Calculated properties

We ran HSE06 on the potassium bismuth oxide K11Bi5O12 (P1, triclinic) and found that its calculated direct gap Eg^dir is 1.77 eV.

When the mercury cadmium telluride HgCdTe2 (R3m, rhombohedral) (temperature: 300, doping: 20) is calculated with r2SCAN with spin-orbit coupling, the hole conductivity effective mass m*c (p = 10²⁰ cm⁻³, T = 300 K) is 0.60 mₑ, the peak thermoelectric power factor (PF) for holes at 300 K with a constant relaxation time of 10 fs is 4.5 μW/(cm K²) and the peak thermoelectric power factor (PF) for holes along the most favourable axis at 300 K with a constant relaxation time of 10 fs is 4.6 μW/(cm K²).

We ran PBEsol against the same structure relaxed again on AlP (P42/mnm) (compare: structure) and found that its PBEsol energy above the lower-energy polymorph reported for this attempt is 71 meV atom⁻¹.

When AgCdZnAlTe4 (I-4) is calculated with r2SCAN, the enthalpy of formation is -0.5 eV per atom.

When the zirconium nitride ZrN (P6_3/mmc, hexagonal) (wavelength: 633, thickness: 10) is calculated with PBEsol, for the best-conducting or the mean polarisation, the interband onset energy (interband ε₂ = 1, best-conducting or average polarisation) is 1.82 eV.

When CdGeN2 (I-42d) (temperature: 300) is calculated with r2SCAN, the lattice thermal conductivity along [001] at 300 K obtained by solving the BTE with r2SCAN force constants is 25.19 W m⁻¹ K⁻¹.

We ran r2SCAN+rVV10 on the scandium magnesium oxide Sc4Mg4O3 (F-43m, cubic) (remark: the magnetic order is undecided) and found that its magnetic moment is 0.2 Bohr magnetons per atom.

When BaLaNbVO6 (C2/m) is calculated with r2SCAN, the bulk modulus B is 159 GPa.

We ran LDA on Sc6Ti2O13 (Amm2) and found that its calculated direct gap Eg^dir is 2.99 eV.

When a (103)-oriented surface of Na7SBr2 (P4/mmm, tetragonal) is calculated with r2SCAN+rVV10, the work function φ is 2.2 eV.

When CaPo (Fm-3m, cubic) is calculated with PBEsol, the enthalpy of formation is -1.4 eV per atom.

We ran r2SCAN+U, with HSE06's ε∞ on Bi2FeGaO6 (Pc) and found that its total (electronic + ionic) dielectric constant is 40.

We ran r2SCAN on chalcopyrite CuInS2 and found that its bulk modulus B is 74 GPa. In the lab, it shows a bulk modulus of 75 GPa.

We ran PBEsol on Zr2B2C (P63/mmc) and found that its magnetic moment is 0.0 Bohr magnetons per atom.

When the cesium nickel tungsten oxide Cs2Ni2W3O12 (P2_13, cubic) is calculated with r2SCAN+U, the enthalpy of formation is -2.1 eV per atom.

When MgPo (R-3m, rhombohedral) is calculated with r2SCAN, the volumetric mass density is 6.71 g/cm³, the decomposition energy (negative if stable) is 55 meV atom⁻¹ and the cohesive energy per atom is 2.66 eV per atom. Experimentally, MgPo (NiAs type, P63/mmc) has a density of 6.7 g/cm³ (calculated from lattice parameters).

We ran r2SCAN+rVV10 on Zn2InPS2 (Cmc2_1, orthorhombic) and found that its shear elastic modulus is 33 GPa and its Young's modulus of elasticity is 86 GPa.

We ran an independent-particle absorption spectrum (r2SCAN, shifted to HSE06's gap) on NaAsP2O7 (P1, triclinic) (gap: HSE06, wavelength: 589, thickness: 500) and found that its calculated offset of the absorption edge above Eg is 0.10 eV, its real part of the complex refractive index at 589 nm is 1.74 and its birefringence at 589 nm is 0.043.

We ran r2SCAN+rVV10 on CuIn (P63/mmc) and found that its magnetic moment is 0.0 Bohr magnetons per atom.

We ran r2SCAN+rVV10 on NH3OF4 (P1, triclinic) and found that its enthalpy of formation is -1.3 eV per atom.

We ran r2SCAN on intermetallic Ta6Mo2FeBe3 (P-3m1, trigonal) and found that its magnetic moment is 0.0 Bohr magnetons per atom.

When intermetallic Nb2Ni (Fmmm, orthorhombic) is calculated with r2SCAN, the shear elastic modulus is 64 GPa and the Young's modulus of elasticity is 173 GPa.

When the sodium thorium arsenide Na2ThAs2 (P-3m1, trigonal) is calculated with TASK, the calculated smallest vertical gap minus fundamental gap at the TASK level is 0.24 eV.

We ran r2SCAN+rVV10 on a (132)-oriented surface of rubidium copper selenide Rb2Cu3Se3 (Cmcm, orthorhombic) and found that its work function φ is 3.6 eV.